{"formula": "MgSr3Ba4Ge4", "sg": "Pm", "case": "at the lattice parameters of Ba4Sr3MgSi4", "xc": "evGW0@r2SCAN", "calculated energy band gap [eV]": 0.22}
{"formula": "VNbIn2O8", "sg": "P2", "xc": "LAK", "V/N [Å³/atom]": 12.0}
{"formula": "HfWTe4", "sg": "Cm", "xc": "rVV10", "calculated energy band gap [eV]": 0.00}
{"formula": "C6H4BrNO", "sg": "P21", "xc": "rVV10", "remark": "doubtful", "mh* (harmonic average over directions) [m0]": 2.776}
{"formula": "RhRb2CsO4", "sg": "I-4m2", "xc": "r2SCAN meta-GGA", "V/N [Å³/atom]": 20.7}
{"formula": "PtSmGe", "sg": "Cmcm", "xc": "HSE06 hybrid DFT", "calculated energy band gap [eV]": 0.00}
{"formula": "CdZn3Mg4Se8", "sg": "C2", "case": "ε = +4.5% along [001], all other strain components zero", "xc": "HSE06 hybrid DFT", "average electron effective mass [m0]": 0.17}
{"formula": "PdPt6Fe5", "sg": "Cmmm", "case": "(100)-layered antiferromagnetic order", "xc": "GAM", "density of electronic states g(E) within roughly 0.4 eV on either side of the Fermi level [states/eV per atom]": 1.409, "highest spin moment of any atom [Bohr magnetons]": 3.239}
{"formula": "C10H8BF2N2", "sg": "P-1", "xc": "rVV10", "formation enthalpy [eV atom⁻¹]": -0.43}
{"formula": "Zn5STe4", "sg": "R-3m", "xc": "HSE06 hybrid DFT", "calculated energy band gap [eV]": 0.00}
{"formula": "GaCo4Hf3", "sg": "P4/mmm", "xc": "mBEEF", "remark": "doubtful: it includes the strain energy of another functional's geometry", "formation enthalpy [eV atom⁻¹]": -0.49}
{"formula": "beta-PbO", "sg": "Pbcm", "xc": "vdW-DF2", "V/N [Å³/atom]": 22.6, "experiment": "volume = 19.22 Å³/atom (diffraction)"}